Calculated properties

Calculations on HfTi4Se10 (space group P-3m1) (at 1.5 GPa) with PBE+D3(BJ) yield a cell volume per atom of 20.5 Å³/atom.
With DFT-LDA, we obtain for Nb$_4$CN$_3$ (space group Cmm2) a cell volume per atom of 10.6 Å³/atom.
Calculations on TiVC$_2$ (space group P4/mmm) with PW91 yield a cell volume per atom of 9.6 Å³/atom.
Calculations on Fe5Pd4Pt (space group P4/mmm) with GGA-PBEsol yield a cell volume per atom of 13.3 Å³/atom.
Calculations on MnGeO3 (space group R3c) (at 2.5 GPa) with GGA-PBEsol (remark: not the ground state) yield a cell volume per atom of 9.8 Å³/atom. In the lab, MnGeO3 (Pbca) at ambient pressure shows a volume of 12.07 Å³/atom (diffraction).
With GGA-PBE, we obtain for ordered In$_{0.5}$Ga$_{0.5}$S (space group I222) a cell volume per atom of 24.0 Å³/atom.
Calculations on NiAl (space group P-6m2) with EAM (force field) (remark: doubtful: it relaxed to a cell whose proportions differ from the given one's by over 8%) yield a cell volume per atom of 13.7 Å³/atom. As measured, NiAl (Pm-3m) has a volume of 11.96 Å³/atom (diffraction).
With MACE-MPA-0 (machine-learned potential), we obtain for NaRhPtBi (space group F-43m) a cell volume per atom of 18.4 Å³/atom.